Cr1 Cu1 Te2 (#115), -1% [100] uniaxial strain
functional: PBEsol
cell volume per atom: 26 A^3/atom

O6 Sn1 Sr2 Ti1 (#87), +1% [001] uniaxial strain
functional: PBE
strain energy per atom: 0.825 meV atom⁻¹
tension-positive uniaxial stress: 2.134 GPa

WS2 (P63/mmc), -3% biaxial strain in the (0001) plane, other dimensions held
functional: GW (G0W0@PBE)
theoretical band gap: 1.2 eV
lab value: unstrained WS2 (2H, P63/mmc): band gap 1.35 eV (single crystal, 300 K, indirect, optical absorption)

B1 In1 La3 (#221), using the La3InC cell parameters
functional: PBEsol
Poisson's ratio (Voigt–Reuss–Hill average): 0.286
polycrystalline P-wave velocity: 3.890 km s⁻¹
aggregate shear-wave velocity V_S: 2.131 km s⁻¹
elastic Debye temperature θ_D: 233.1 K

Zn4VGaO7 (C2/c)
functional: r2SCAN
net magnetic moment μ: 0.2 μB/atom

Sn (#74), -1.5% (001) biaxial strain
functional: LDA
cell volume per atom: 26 A^3/atom
lab value: unstrained Sn (I41/amd): volume 27.05 Å³/atom (diffraction)

Al1 Ga1 N3 Sc1 (#107), -3% [110] uniaxial strain
functional: PBE
remark: doubtful
conduction-band effective mass: 0.25 m_0

Eu1 H2 (#62), +1.5% (001) biaxial strain
functional: PBEsol
highest spin magnetic moment among all atomic sites: 6.581 Bohr magnetons
strain energy per atom: 1.399 meV atom⁻¹
direction-averaged in-plane stress σ_ip (positive for tension): 1.387 GPa

Al1 Ga1 La2 Ni8 (#187)
functional: PBEsol
cell volume per atom: 14 A^3/atom

Na2ZnSe2 (P21/c)
functional: PBE
ΔH_f: -0.9 eV per atom

WC-type MoN (P-6m2), +2.4% biaxial strain in the (0001) plane
functional: vdW-DF-cx
remark: without LO-TO splitting
maximum zone-center phonon frequency (no LO-TO splitting): 484 1/cm

O8 V3 W1 (#65)
functional: PET-OMat-S (machine-learned potential)
remark: without LO-TO splitting
maximum zone-center phonon frequency (no LO-TO splitting): 759 1/cm